| Crystal | Symmetry | System | Theory | Remark | Result | observed |
|---|---|---|---|---|---|---|
| Pb2O3 | P21/c | (100) surface | r2SCAN | - | surface energy 0.41 J/m2 | - |
| tetragonal Ta₂Bi₂SrO₉ | #139 | - | r2SCAN | - | electronic permittivity by r2SCAN 5.46 | Ta2Bi2SrO9 (Cmc21): electronic permittivity 5.3 |
| Li2CdGe | Fm-3m | - | r2SCAN+rVV10, from the Fermi surface | - | mean plasma frequency 6.51 eV | - |
| tetragonal AgPN₂ | #122 | - | HSE06 | - | volume 11.0 Å³/atom | - |
| antifluorite Li₂O | - | temperature: 300 | r2SCAN | - | lattice thermal conductivity along c at 300 K by the Boltzmann equation in r2SCAN 22.34 W/(m K) | - |
| tetragonal SnZnLi₂Se₄ | #121 | temperature: 300 | Boltzmann equation in PET-MAD, on a structure that the potential relaxed and DFT didn't | - | mean lattice thermal conductivity at 300 K by the Boltzmann equation in a learned potential 10.36 W/(m K); lattice thermal conductivity in its best direction at 300 K by the Boltzmann equation in a learned potential 12.61 W/(m K); lattice thermal conductivity in its worst direction at 300 K by the Boltzmann equation in a learned potential 5.85 W/(m K); ratio of the best direction's lattice thermal conductivity to the worst's at 300 K by the Boltzmann equation in a learned potential 2.16; mean lattice thermal conductivity with one isotope of each element at 300 K by the Boltzmann equation in a learned potential 10.93 W/(m K); mean width of the phonons, as a share of their frequency, at 300 K by the Boltzmann equation in a learned potential 1.07 % | - |
| monoclinic Ti₄CN | #14 | - | r2SCAN+rVV10 | - | width of the hyperbolic range of photon energy 0.00 eV; chroma C* 1; lightness L* 73; redness a* 0.00; yellowness b* 0.0; least plasma energy over polarisations 3.33 eV | - |
| 8H-TaCrBa₂O₆ | - | temperature: 300 | Boltzmann equation in PBEsol | without scattering by spins | mean lattice thermal conductivity at 300 K by the Boltzmann equation in PBEsol 5.22 W/(m K); lattice thermal conductivity in its worst direction at 300 K by the Boltzmann equation in PBEsol 4.86 W/(m K); ratio of the best direction's lattice thermal conductivity to the worst's at 300 K by the Boltzmann equation in PBEsol 1.11 | - |
| tetragonal PtSe | #131 | - | r2SCAN | - | lattice thermal conductivity in its best direction at 300 K by the Boltzmann equation in r2SCAN 39.62 W/(m K) | - |
| tetragonal BaC₄O₄ | #140 | - | AMSET (on r2SCAN's bands) | - | mobility of electrons in the photodiode 0.7 cm²/(V s); mobility of holes in the photodiode 1.1 cm²/(V s) | - |
| SnZr₂C MAX phase | - | - | r2SCAN | - | shear modulus 87 GPa; Young's modulus 215 GPa | Young's modulus 178 GPa |
| monoclinic Al₂InP₃(0 1 0) surface | #9 | - | r2SCAN | - | ionization energy 5.75 eV | - |
| orthorhombic MoYC₂(1 0 1) surface | #62 | - | r2SCAN | - | work function 2.64 eV | - |
| orthorhombic Tc₂Co₂MgO₈ | #44 | - | r2SCAN+U | - | bulk modulus 141 GPa | - |
| cubic TiCu₃Te₄(1 1 1) surface | #215 | - | PBEsol | - | surface energy 0.52 J/m2 | - |
| Ti3GaN | Cmcm | start: r²SCAN | G₀W₀@r2SCAN | - | quasiparticle weight Z at the Fermi level by G0W0 from r2SCAN 0.66; narrowing of the bands at the Fermi level by G0W0 from r2SCAN 0.00 %; occupied bandwidth by G0W0 from r2SCAN 8.88 eV | - |
| cubic NbTi₃C₄ | #221 | spin-orbit: if heavy | r2SCAN | - | phonon-limited resistivity at 300 K along the best direction in r2SCAN, with any correction for spin-orbit coupling 15.95 μΩ cm; ratio of the highest to the lowest resistivity by direction in r2SCAN, with any correction for spin-orbit coupling 1.00; phonon-limited resistivity at 77 K by Ziman's formula in r2SCAN, with any correction for spin-orbit coupling 0.87 μΩ cm; rise of the phonon-limited resistivity with temperature at 300 K in r2SCAN, with any correction for spin-orbit coupling 0.502 % per K; Drude lifetime of the electrons at 300 K 11.9 fs; plasma energy in r2SCAN 5.08 eV | - |
| tetragonal Pd₆PaLi | #123 | - | the Boltzmann equation for a metal (r2SCAN, scaled by Ziman's formula, with PBEsol's spin-orbit correction) | - | phonon-limited resistivity at 77 K by Ziman's formula in r2SCAN, with any correction for spin-orbit coupling 2.37 μΩ cm | - |
| tetragonal NiCoScSi₃(1 1 2) surface | #139 | spin-paired calculation | r2SCAN | - | work function 4.05 eV | - |
| monoclinic Nb₂SnZnO₈ | #15 | - | r2SCAN | - | calculated least direct gap 3.68 eV | - |
| monoclinic Mg₃Se₂S | #9 | - | HSE06 | - | calculated least direct gap 3.80 eV; density 2.90 g/cm³; energy above competing phases 15 meV/atom | - |
| orthorhombic ordered Mg₀.₇₅Zn₀.₂₅S | #31 | temperature: 300 | Boltzmann equation in r2SCAN | - | mean lattice thermal conductivity in r2SCAN at 300 K 13.85 W/(m K); lattice thermal conductivity in its worst direction at 300 K by the Boltzmann equation in r2SCAN 12.79 W/(m K); ratio of the best direction's lattice thermal conductivity to the worst's at 300 K by the Boltzmann equation in r2SCAN 1.13; mean width of the phonons, as a share of their frequency, at 300 K by the Boltzmann equation in r2SCAN 0.80 %; share of the lattice thermal conductivity that is tunnelling between modes at 300 K by the Boltzmann equation in r2SCAN 1.41 % | - |
| Cu8Be | I4/mmm | - | r2SCAN | - | volume 11.1 Å³/atom | - |
| NOCl | P21/m | - | HSE06 | - | calculated band gap 2.78 eV | - |